Simulation summary

r2SCAN predicts that O7 P2 Pd1 Sr1 in Imma has a theoretical band-gap energy of 0.9 eV.
r2SCAN predicts that RuIr3Ga4 in I4/mmm has a theoretical band-gap energy of 0.0 eV.
HSE06 predicts that Cl6 I2 Rb3 U1 in C2/m has a theoretical band-gap energy of 1.7 eV.
HSE06 gives KLiPbS2 in C2/m a theoretical band-gap energy of 2.5 eV.
HSE06 gives Li4OsTcO6 in C2 a theoretical band-gap energy of 1.9 eV.
GW (G0W0 from r2SCAN) predicts that BaSF in C2/m has a theoretical band-gap energy of 4.8 eV. As measured, it has a band gap of 2.7 eV (optical reflectance).
HSE06 predicts that PrFe(CN)$_6$·4H$_2$O in Cmcm (remark: 4f levels left out) has a theoretical band-gap energy of 3.0 eV.
HSE06 predicts that Cs2Rb3H5 in C2/m has a theoretical band-gap energy of 3.6 eV.
HSE06 predicts that ordered Mg$_{0.5}$Cd$_{0.5}$Se in Pmc2$_1$ has a theoretical band-gap energy of 2.6 eV.
r2SCAN+U predicts that F12 Mn3 Rb4 Sr1 in Im$\bar{3}$m has a theoretical band-gap energy of 4.0 eV.
r2SCAN gives O4 Pu1 Th1 in R$\bar{3}$m a theoretical band-gap energy of 1.3 eV.
r2SCAN gives Pt1 Ru2 Zr3 in P4/mmm a theoretical band-gap energy of 0.0 eV.
GW (G0W0 from HSE06) predicts that alpha-SnO in P4/nmm has a theoretical band-gap energy of 0.8 eV. Experiment gives it a band gap of 0.7 eV (indirect, approximate).
GW (G0W0 from r2SCAN) gives Ba2 Nb6 O21 Te2 in C2/m a theoretical band-gap energy of 3.9 eV.
r2SCAN+rVV10 predicts that Cs2TiI6 in Fm-3m has a theoretical band-gap energy of 1.0 eV. Experiment gives it an optical gap of 1.02 eV (powder, indirect optical onset).
HSE06 predicts that AgScSe2 in P212121 has a theoretical band-gap energy of 1.7 eV.
HSE06 gives Ca2WO5 in P21/c a theoretical band-gap energy of 4.2 eV.
HSE06 predicts that C$_{15}$H$_9$Cl$_2$NO$_3$ in P$\bar{1}$ has a theoretical band-gap energy of 2.7 eV.
r2SCAN gives As1 Cu1 Pd1 in I4mm a theoretical band-gap energy of 0.0 eV.
r2SCAN predicts that La1 Mg1 Pd4 Sc2 in R$\bar{3}$m has a theoretical band-gap energy of 0.0 eV.
HSE06 predicts that Cr1 Cu2 Te4 in P$\bar{4}$2m has a theoretical band-gap energy of 0.0 eV.
HSE06 gives Ga1 H8 Li1 N4 in P2$_1$ a theoretical band-gap energy of 4.6 eV.
HSE06 predicts that C12H14BiBr5N2 in P21 has a theoretical band-gap energy of 2.3 eV.
HSE06 gives Ba2 Ca1 Cu1 F14 Ni2 in Cc a theoretical band-gap energy of 1.2 eV.